First-principles data

Nb7Ta4AsO28F4 in Cmm2 by HSE06 hybrid DFT -> formation enthalpy -2.70 eV per atom
Mg2BaO3 in Cmc21 by HSE06 hybrid DFT -> theoretical energy gap 5.07 eV
Ti5Mn3Dy3Ca5O24 in P1 by HSE06 hybrid DFT -> formation enthalpy -3.10 eV per atom
Nb4PdCo2S12(20-1) surface in C2/m, NM calculation by r2SCAN meta-GGA -> surface energy 0.04 J m-2
Ta3Ba2NaO9 in P-3m1 by r2SCAN+rVV10 -> theoretical energy gap 0.00 eV
Rh2BaGe4S6(100) surface in Pbca by r2SCAN meta-GGA -> surface energy 0.76 J m-2
Ba2Mg2P2O11Se in P21/c by r2SCAN meta-GGA -> ρ 4.08 g cm⁻³, signed distance to the hull of all other phases (positive above) 16 meV/atom, cohesive energy (E_coh) 5.37 eV per atom
Ge5As2Te8 in C2 by HSE06 hybrid DFT -> theoretical energy gap 0.51 eV
CoV5 in Cmmm, pH: 7 by a Pourbaix diagram (r2SCAN, with tabulated energies of ions and oxides) -> energy above the Pourbaix hull at pH = 7 and E = 1.23 V 6.77 eV per atom, fraction of atoms, not counting oxygen and hydrogen, that pass into solution or the gas phase at pH 7 and a potential of 1.23 V 83 %, Pilling–Bedworth ratio for the O-containing solids formed at pH 7 and 1.23 V 0.4
PbCdPd3S2 in R-3m by r2SCAN meta-GGA -> atomic volume 19.8 Å3/atom
AlCl3 in C2/m, (111) surface by r2SCAN meta-GGA -> surface energy 0.09 J m-2
NbNiB in Cmcm, (010) surface, no spin by r2SCAN meta-GGA -> surface energy 2.96 J m-2
CuZr2(40-1) surface in C2/m by r2SCAN meta-GGA -> workfunction 3.71 eV
MoIr7N16 in P1 by r2SCAN meta-GGA (remark: the magnetic order is undecided) -> highest magnetic moment on any atom 0.66 μB, magnetization 0.06 T, ferromagnetic stabilization energy relative to the lowest competing magnetic order 1 meV per magnetic atom
In3LiAs2S2 in P-4m2, point defect H_i by the study of a defect (r2SCAN, against HSE06's band edges) -> formation energy of the defect with the Fermi level at mid-gap, under growth conditions that favour it 1.07 eV
SrSi7N10 in Pc by HSE06 hybrid DFT -> theoretical energy gap 5.35 eV
ε-copper(I) antimonide by r2SCAN meta-GGA -> mean E_vac for a set of vacancies -0.16 eV
ReTa in Cmmm by r2SCAN meta-GGA -> B0 293 GPa
Bi2Si2O7 in C2/m by r2SCANh -> theoretical energy gap 3.43 eV
Zn2MgAs2 in P-3m1 by B3LYP -> total magnetic moment per atom 0.00 Bohr magnetons per atom
alpha-bismuth orthotantalate by r2SCAN (on a learned potential's structures, which DFT didn't relax again where its forces were small, with any size correction from that potential's own relaxations) -> diffusion barrier of interstitial copper along the most favourable path 0.675 eV
Pb2TmSbO6 in C2/c by r2SCAN meta-GGA -> formation enthalpy -2.11 eV per atom
alpha-gallium germanium telluride by r2SCAN+D4 -> exfoliation energy per unit area 14.0 meV Å⁻², exfoliation energy E_exf (dispersion term omitted) 3.26 meV Å⁻²
Al4V2Hf in I4/mmm by r2SCAN, from the Fermi surface -> direction-averaged plasma frequency 1.95 eV
scandium sesquitelluride(001) surface in Fddd by r2SCAN+rVV10 -> electron affinity (semilocal DFT) 4.65 eV, ionisation potential from a semi-local functional 4.89 eV
germanium disulphide in P63mc by G0W0 from r2SCAN -> one-shot GW band gap 1.34 eV [lab value: GeS2 (amorphous): optical gap 3.2 eV (298 K, approximate)]
Ni2Hf3Si3 in Cmcm by DFT-LDA -> atomic volume 14.5 Å3/atom [lab value: volume 15.35 Å³/atom (diffraction)]
W2MnLi2O8 in P-1 by r2SCAN+U -> shear elastic modulus 57 GPa, modulus of elasticity in tension 145 GPa
CdLu2O4 in Fd-3m by r2SCAN meta-GGA -> atomic volume 14.6 Å3/atom
IrVHf(101) surface in Cmcm by r2SCAN meta-GGA -> surface energy 2.68 J m-2
B2 RhY by r2SCAN meta-GGA -> transport spin polarisation Pt (negative for minority spin) 0.00 %, lowest intraband plasma frequency over all polarization directions 4.60 eV, maximum plasma frequency over all directions 4.60 eV, resistivity–mean free path product 14.8 10⁻¹⁶ Ω m², (ρλ)_min (best transport axis) 14.8 10⁻¹⁶ Ω m², ρλ along the worst axis 14.8 10⁻¹⁶ Ω m²
orthorhombic MgGeN2 in Pna21 by r2SCAN+rVV10 -> depth of the hole polaron level 0.56 eV, self-trapping energy of the hole polaron 0.02 eV